Calculations on GeTiO3 (space group Pm-3m) with r²SCAN yield a density ρ of 4.889 g cm⁻³, a mean NN distance of 2.086 Å, a unit cell dimension a of 3.854 Å and a mean Ge-site bond distance (CN = 12) of 2.725 Å. With rSCAN, we obtain for Cd5SSe4 (space group R3m, #160) (under biaxial strain of +2% in the (001) plane) a hole effective mass (harmonic mean over directions) of 0.278 m_e, a strain energy E_s of 6.155 meV per atom and an average in-plane stress (tensile positive) of 1.725 GPa. With WC, we obtain for a 2D form of NbTe4W (under an in-plane biaxial strain of +4%) a N(E) within ~0.2 eV of E_F of 0.673 states/eV per atom. With SevenNet-l3i5 (machine-learned potential), we obtain for CdMgS2 (space group P3m1, #156) (remark: without LO-TO splitting) a maximum zone-center phonon frequency (no LO-TO splitting) of 306 1/cm. Calculations on Pb2SnTiO6 (space group Fm-3m) with MACE-MPA-0 (machine-learned potential) yield an E_f of -1.98 eV atom⁻¹. With r2SCAN+D3(BJ), we obtain for AsGa2In2N3 (space group P3m1, #156) (pressurized to 1 GPa) a calculated energy gap of 0.00 eV. Calculations on GaNbS4 (space group R-3m, #166) with optB88-vdW yield a V/N of 19.7 Å³ per atom. Calculations on Ni2Ge (dinickel germanide) (space group P63/mmc, #194) with r²SCAN yield a V/N of 11.5 Å³ per atom. With PBE+SOC, we obtain for Ta2GeC (space group P3m1) a calculated energy gap of 0.00 eV. Calculations on Al2Cu3Ni2 (space group R3m, #160) with PET-OMat-S (machine-learned potential) yield an E_f of -0.13 eV atom⁻¹. With PBE0, we obtain for InGaP2 (space group P3m1) (-4.5% biaxial strain in the (0001) plane) a calculated energy gap of 2.20 eV. Experimentally, InGaP2 (phase not stated) has a band gap of 1.83 eV (p-type). Calculations on AsB4N3 (space group Imm2, #44) (using the B4N3P cell parameters) with PBE+D3(BJ) yield a mean NN distance of 1.506 Å and a mean As-site bond distance (CN = 3) of 1.745 Å. With GGA-PBE, we obtain for HfN (hafnium nitride) (space group P63/mmc, #194) (uniaxial strain ∥ [0001]: +1.6%) a N(E) within ~0.2 eV of E_F of 0.286 states/eV per atom, a strain energy E_s of 4.574 meV per atom and an axial stress under uniaxial loading (tensile positive) of 8.066 GPa. With LDA, we obtain for La2SSe2 (space group P-6m2) a stiffness matrix element C13 of 14.86 GPa, a stiffness matrix element C33 of 128.8 GPa, a stiffness matrix element C44 of 6.16 GPa, a Hill-averaged Poisson ratio of 0.414, a longitudinal wave velocity of the polycrystalline aggregate of 3.812 km/s and a speed of sound (shear waves, polycrystal) of 1.464 km/s. Calculations on CdHgSSe (space group P3m1, #156) (under biaxial strain of +1% in the (0001) plane) with LDA (remark: without LO-TO splitting) yield a maximum zone-center phonon frequency (no LO-TO splitting) of 255 1/cm. With revPBE, we obtain for body-centered cubic niobium a N(E) within ~0.2 eV of E_F of 1.556 states/eV per atom, an average Fermi velocity of 5.459 10⁵ m/s, a stiffness matrix element C11 of 235.7 GPa and a stiffness matrix element C12 of 129.7 GPa. Measurements on Nb (Im-3m) find a C11 of 246 GPa (bcc) and a C12 of 133.19 GPa (bcc, single crystal). Calculations on O5TiW (space group I4mm, #107) with r²SCAN (remark: doubtful) yield an electron band mass of 0.41 m_e. With rev-vdW-DF2, we obtain for B5GaN3Sb3 (space group P-6m2, #187) a V/N of 15.6 Å³ per atom. With MACE-MPA-0 (machine-learned potential), we obtain for CrWN2 (space group P4/mmm) an E_f of -0.19 eV atom⁻¹. With GGA-PBE, we obtain for GeIn2Zn (space group Cmcm, #63) (remark: doubtful) a unit-cell parameter b of 6.646 Å and a mean In-site bond distance (CN = 13) of 3.362 Å. Calculations on HfO6Pb2Sn (space group Pmm2, #25) with SevenNet-0 (machine-learned potential) yield an E_f of -2.02 eV atom⁻¹. Calculations on Mo2S2SeTe (space group P3m1, #156) with rVV10 yield a hole effective mass (harmonic mean over directions) of 0.945 m_e. Calculations on W (space group Im-3m) with r²SCAN yield a bulk modulus B_0 of 320 GPa. Experiment gives it a bulk modulus of 310.6 GPa (bcc, 298 K). Calculations on corundum-type indium oxide (space group R-3c, #167) with MS2 yield an electron band mass of 0.16 m_e. In experiments on In2O3 (Ia-3), the electron mass is 0.3 m_e (density-of-states). Calculations on Al2SbAs (space group P3m1) (on the lattice of Ga2SbAs) with HSE yield a calculated energy gap of 0.94 eV. Calculations on In2GaAlAs2P2 (space group Pmm2) with PBE+D3(BJ) yield an electron band mass of 0.09 m_e. Calculations on HfN8TiZr6 (space group P2/m, #10) (uniaxial strain ∥ [010]: +3%) with GGA-PBE yield a N(E) within ~0.4 eV of E_F of 0.347 states/eV per atom. With HSE, we obtain for OsP2 (space group Pnnm) (on the lattice of OsAs2) a calculated energy gap of 1.23 eV. Experimentally, unstrained OsP2 (Pnnm) has a band gap of 1.13 eV (powder, 298 K, diffuse reflectance). With GGA-PBE, we obtain for Na2NbO6Ta (space group R3, #146) (under biaxial strain of +1% in the (0001) plane) a strain energy E_s of 1.633 meV per atom and an average in-plane stress (tensile positive) of 2.256 GPa. Calculations on SrPbTi2O6 (space group P4/mmm) (-1% biaxial strain in the (001) plane) with r²SCAN yield a strain energy E_s of 3.034 meV per atom and an average in-plane stress (tensile positive) of -3.881 GPa. With PBE+D3(BJ), we obtain for InLi (space group P4/mmm, #123) a V/N of 18.4 Å³ per atom. In the lab, InLi (Fd-3m) shows a volume of 19.53 Å³/atom (diffraction). Calculations on Pd2RuSi8Ti (space group P2/m, #10) (pressurized to 4 GPa) with PET-OMat-S (machine-learned potential) yield a V/N of 15.4 Å³ per atom.